{"formula": "Cu2HfSe4Zn", "sg": "I-4", "xc": "hybrid DFT (HSE06)", "volume per atom [A^3/atom]": 24}
{"formula": "AlPd6Y", "sg": "P4/mmm", "xc": "DFT (r2SCAN)", "volume per atom [A^3/atom]": 16}
{"formula": "Ga4PAsSb2", "sg": "Pmm2", "case": "-0.75% uniaxial strain along [010]", "xc": "hybrid DFT (HSE06)", "volume per atom [A^3/atom]": 25}
{"formula": "AsGeSe", "sg": "Pnna", "case": "(001) biaxial strain, ε = -3%", "xc": "PET-MAD-S 1.6+D3(BJ) (machine-learned potential)", "volume per atom [A^3/atom]": 25, "expt.": "unstrained AsGeSe (Pnna): volume = 24.94 Å³/atom (diffraction)"}
{"formula": "rhombohedral graphite (carbon)", "case": "-1% [11-20] uniaxial strain", "xc": "GFN1-xTB (tight binding)", "volume per atom [A^3/atom]": 8, "expt.": "unstrained C (R-3m): volume = 8.74 Å³/atom (diffraction)"}
{"formula": "LaScSi", "sg": "I4/mmm", "xc": "PET-OMAD-S (machine-learned potential)", "volume per atom [A^3/atom]": 24}
{"formula": "NbPt3", "sg": "I4/mmm", "xc": "DFT (PBEsol)", "volume per atom [A^3/atom]": 15, "expt.": "NbPt3 (P21/m): volume = 15.35 Å³/atom (diffraction)"}
{"formula": "monobromosilane", "sg": "Pmn21", "xc": "rVV10", "volume per atom [A^3/atom]": 17}